Simulation summary

chalcopyrite GaInSb2 (gap: own, wavelength: 365, period: 100, width: 30, height: 150) was studied in Meep, on r2SCAN+rVV10, where its extinction ratio of the wire grid at 365 nm equals 57.5 dB and its WGP transmittance at 365 nm equals 58 %.
WBSe2S [P3m1] was studied in HSE06+D3, where its calculated band gap Eg equals 1.08 eV.
Within r2SCAN meta-GGA, TiCu5AgBe3 [P4mm] (remark: the magnetic order is undecided) is found to have a net magnetic moment μ of 0.08 μB per atom.
Within r2SCAN meta-GGA, Cs4BaSr3As4O12 [P3] is found to have a volume of 21.1 Å³/atom.
Within r2SCAN meta-GGA, SnScSbO6 [Cmmm] is found to have a formation energy from the elements of -2.31 eV/atom.
Sm3Bi4 [P4/nmm] was studied in r2SCAN+rVV10, where its volume equals 31.9 Å³/atom.
In4TeSe2 [Pnnm] (temperature: 300) was studied in Boltzmann equation in r2SCAN+rVV10, where its average κL at 300 K (BTE, r2SCAN) equals 0.52 W m⁻¹ K⁻¹, its smallest eigenvalue of the κL tensor at 300 K (r2SCAN-BTE) equals 0.41 W m⁻¹ K⁻¹, its ratio of κL in the most conductive direction to that in the least conductive at 300 K (Boltzmann transport, r²SCAN) equals 1.71, its average frequency-normalised phonon linewidth at 300 K (Boltzmann transport, r2SCAN) equals 5.39 % and its relative coherence contribution to the lattice thermal conductivity at 300 K (BTE, r2SCAN) equals 25.20 %.
the GaMgLi2 (111) surface [P4/nmm] was studied in r2SCAN meta-GGA, where its electron work function equals 3.41 eV.
As2Te2Se [P21/c] (temperature: 300) was studied in r2SCAN+rVV10, where its max. principal κL (300 K, BTE, r2SCAN) equals 2.53 W m⁻¹ K⁻¹, its average LTC at 300 K excluding isotope scattering, from r2SCAN Boltzmann transport calculations equals 1.69 W m⁻¹ K⁻¹, its four-phonon contribution to the total scattering rate of heat-carrying phonons at 300 K (BTE, r2SCAN) equals 8.7 %, its phonon mean free path at 50% cumulative lattice thermal conductivity at 300 K (BTE, r2SCAN) equals 23.9 nm, its lattice contribution to the thermal conductivity along a at 300 K (Boltzmann transport, r2SCAN functional) equals 2.52 W m⁻¹ K⁻¹ and its lattice thermal conductivity along the b axis at 300 K (BTE, r2SCAN) equals 0.74 W m⁻¹ K⁻¹.
Ru3OsGa4Al4 [P4mm] was studied in r2SCAN meta-GGA, where its ρ_calc equals 8.79 g cm⁻³, its signed distance to the hull of all other phases (positive above) equals 59 meV per atom, its atomization energy per atom equals 4.91 eV/atom and its total density of states (TDOS) at EF equals 0.04 per eV per atom.
Ga2ZnGeN4 [I-42m] was studied in HSE06 hybrid DFT, where its calculated direct band gap equals 2.95 eV and its calculated SOC-corrected band gap equals 2.95 eV. As measured, Ga2ZnGeN4 (alloy, P63mc) has a band gap of 3.02 eV.
Within phonons at Γ and the response to a field (r2SCAN+rVV10), HfOS [P213] (temperature: 300, carriers: holes, doping: 19) is found to have a static dielectric constant used in AMSET of 15.2 and an effective polar optical phonon energy of 54 meV.
Within r2SCANh, ScDySe3 [Pnma] (remark: 4f levels left out) is found to have a calculated direct band gap of 2.39 eV and a calculated SOC-corrected band gap of 2.11 eV.
ZrSe3 [P21/m] was studied in G₀W₀@r2SCAN, where its G0W0 Fermi surface complexity factor for holes equals 1.8, its mh* (G0W0, lightest direction) equals 0.26 m₀, its G₀W₀ quasiparticle hole mass in the direction of largest mass equals 3.14 m₀, its assured Nv*K* for holes from single-shot GW equals 1.8 and its assured G0W0 hole DOS effective mass equals 0.95 m₀.
the TaP (11-22) surface [P-6m2] was studied in r2SCAN meta-GGA, where its specific surface energy equals 2.55 J m⁻².
HfBiSbO4S [P21/c] was studied in r2SCAN+rVV10 (remark: or more), where its highest hole effective mass in any crystal direction equals 50 m₀.
Within r2SCAN+rVV10, TiCrCuS4 [P4122] is found to have a maximum magnetic moment on an individual atom of 2.69 μ_B, a magnetisation μ0M of 0.00 T and a ferromagnetic stabilization energy relative to the lowest competing magnetic order of -5 meV per magnetic atom.
HfGe [Pnma] was studied in r2SCAN meta-GGA, where its current spin polarization P (majority minus minority) equals 0.00 %, its ħω_p (minimum over directions) equals 2.47 eV, its ωp (maximum over directions) equals 2.72 eV, its resistivity scaling figure of merit ρ0 × λ equals 40.6 10⁻¹⁶ Ω m², its best-axis ρλ product equals 37.7 10⁻¹⁶ Ω m² and its (ρλ)_max (worst axis) equals 45.0 10⁻¹⁶ Ω m².
Within r2SCAN+rVV10, BiInNa2 [Fm-3m] is found to have a formation energy from the elements of -0.31 eV/atom.
AlPd2Ni2Pr [Cmmm] was studied in r2SCAN meta-GGA, where its unscreened plasma frequency ωp from the r²SCAN functional equals 3.91 eV, its r2SCAN resistivity of a square wire of width 8 nm at 300 K equals 26.3 μΩ·cm, its ρph(77 K) from Ziman's formula with r2SCAN equals 2.36 μΩ·cm, its Drude relaxation time at 300 K (r2SCAN) equals 23.3 fs, its temperature coefficient of the phonon-limited resistivity at 300 K in r2SCAN equals 0.359 % per K and its maximum-to-minimum directional resistivity ratio from the r²SCAN functional equals 1.82.
Within r2SCAN meta-GGA, the orthorhombic NiGe (210) surface (spin polarization neglected) is found to have a specific surface energy of 1.44 J m⁻².
Within optB86b-vdW, RuO4 [C2/c] is found to have a volume of 15.4 Å³/atom.
BiRbO3 [Pm-3m] was studied in r2SCAN meta-GGA, where its modulus of elasticity in shear equals 80 GPa and its Young's modulus equals 191 GPa.
SrMgAl4C4 [P2/m] was studied in HSE06 hybrid DFT, where its calculated band gap Eg equals 1.71 eV.